Crystal & Space group & Case & Functional & Result & experiment \\
\hline
LaRhSe & F$\bar{4}$3m, #216 & temperature: 300 & Boltzmann equation in r2SCAN+rVV10 & mean width of the phonons, as a share of their frequency, at 300 K by the Boltzmann equation in r2SCAN 45.0 % & - \\
ClF$_{6}$NO$_{2}$ & Cmmm, #65 & - & the Bethe-Salpeter equation for an X-ray absorption spectrum (on r2SCAN's bands) & cross-section at the first peak of the O K edge by the Bethe-Salpeter equation 7.773 Mb & - \\
As$_{7}$Tc$_{3}$ & R3, #146 & - & r²SCAN & calculated band gap 0.00 eV & - \\
Bi$_{2}$PbS$_{4}$ & R$\bar{3}$m, #166 & - & HSE06 & calculated band gap 1.53 eV & - \\
Ag$_{2}$Br$_{4}$Sr & I422, #97 & - & r2SCAN+rVV10 & density 5.29 g/cm³; energy above competing phases 66 meV/atom; cohesive energy 3.25 eV/atom & - \\
α-SnSe & Pnma & - & r2SCAN+rVV10 & mass of the electrons' large polaron 0.259 mₑ; mass of the holes' large polaron 0.386 mₑ; Fröhlich coupling α of the electrons 0.43; binding of the electrons' large polaron 9.4 meV; Fröhlich coupling α of the holes 0.53; binding of the holes' large polaron 11.6 meV & - \\
TeTh & Fm$\bar{3}$m, #225 & - & r2SCAN+rVV10, for the best-conducting or the mean polarisation & energy of the lowest plasmon for the best-conducting or the mean polarisation 11.79 eV & - \\
InSi2SCl & P3m1 & - & HSE06 & calculated least direct gap 2.22 eV & - \\
N$_{2}$TiZn & P$\bar{4}$m2, #115 & - & HSE06 & calculated least direct gap 4.02 eV & - \\
HgNaSn & P6$_{3}$/mmc, #194 & - & r2SCAN+rVV10 & calculated band gap 0.00 eV & - \\
LiORb & Cmce, #64 & - & r²SCAN & formation energy -1.52 eV/atom & - \\
CuGe$_{2}$LiTe$_{3}$ & R3m, #160 & - & PBE & volume 24.5 Å³/atom & - \\
B$_{2}$CCo$_{2}$Th & I4/mmm, #139 & - & anisotropic Eliashberg theory in PBEsol & superconducting temperature by anisotropic Eliashberg theory 0.0 K & - \\
MgSSe & Pmn2$_{1}$, #31 & - & r2SCAN+rVV10 & volume 21.0 Å³/atom & - \\
BaPt2Al2 & P4/nmm & - & PBEsol & density 9.44 g/cm³; states at Fermi level 0.55 per eV per atom & - \\
F$_{6}$LuNa$_{3}$ & P$\bar{1}$, #2 & - & r²SCAN & formation energy -3.51 eV/atom & - \\
In$_{2}$P$_{3}$Rb$_{3}$ & P$\bar{6}$2m, #189 & element: In & r2SCAN+rVV10 & field gradient Vzz at In 28.51 10²¹ V/m²; asymmetry η of the gradient at In 0.00; quadrupole coupling of ¹¹⁵In 532.16 MHz; frequency of ¹¹⁵In's highest NQR line 88.69 MHz & - \\
cubic F$_{6}$KSb & - & - & r2SCAN+rVV10 & lowest optical vibration at Γ -34 cm⁻¹; highest vibration at Γ, with the longitudinal shift 691 cm⁻¹ & - \\
half-Heusler LiSbZn & - & - & r2SCAN, on the structure from HSE06 & electronic permittivity in r2SCAN 14.95 & - \\
LaFePO & P4/nmm & - & r²SCAN & volume 17.2 Å³/atom & - \\
MoS$_{3}$SeW & P3m1, #156 & start: r²SCAN & GW (G0W0@r2SCAN) & calculated band gap 1.68 eV & - \\
Ga$_{3}$Mg & Pm$\bar{3}$m, #221 & - & PBE & magnetic moment 0.00 μB/atom & - \\
Al$_{2}$C$_{2}$Sr & P$\bar{3}$m1, #164 & - & r2SCAN+rVV10 & density 3.92 g/cm³; energy above competing phases -28 meV/atom; cohesive energy 5.22 eV/atom & - \\
rhombohedral CaO$_{4}$U & - & - & HSE06 & calculated least direct gap 4.13 eV & - \\
As$_{4}$I$_{2}$Te$_{5}$ & R$\bar{3}$m, #166 & - & r2SCAN+D4 & density-of-states mass of the electrons 1.74 mₑ; electrons' least distance to the next band, among the states near their edge 0.00 eV; electron mass in the lightest direction 0.32 mₑ; electron mass in the heaviest direction 0.96 mₑ; electrons' distance to the next band at their edge 0.42 eV; density-of-states mass of the holes 3.20 mₑ & - \\
O$_{4}$PbW & I4$_{1}$/amd, #141 & - & HSE06 & calculated band gap 4.78 eV & O4PbW (I41/a): optical gap = 4.3 eV (exciton peak from polarized reflectivity) \\
Na2SrCdBi2 & Pmc21 & - & r²SCAN & volume 31.3 Å³/atom & - \\
Pd$_{5}$Ti & Cmmm, #65 & - & r2SCAN, from the optical spectrum & plasma energy of the free electrons 4.20 eV & - \\
CdI$_{4}$In$_{2}$ & P2$_{1}$, #4 & - & r2SCAN+rVV10 & volume 39.7 Å³/atom & - \\
LiZrOsSn & F-43m & - & linear response in PBEsol & electron-phonon coupling λ 0.69 & - \\
Br$_{2}$NO$_{2}$Rb$_{3}$ & P1, #1 & gap: HSE06, wavelength: 589, thickness: 500 & an independent-particle absorption spectrum (r2SCAN+rVV10, shifted to HSE06's gap) & calculated height of the onset of absorption above the band gap 0.14 eV; refractive index at 589 nm 1.56; birefringence at 589 nm 0.104 & - \\
Cs2PdSn6 & P-62m & - & LDA & magnetic moment 0.00 μB/atom & - \\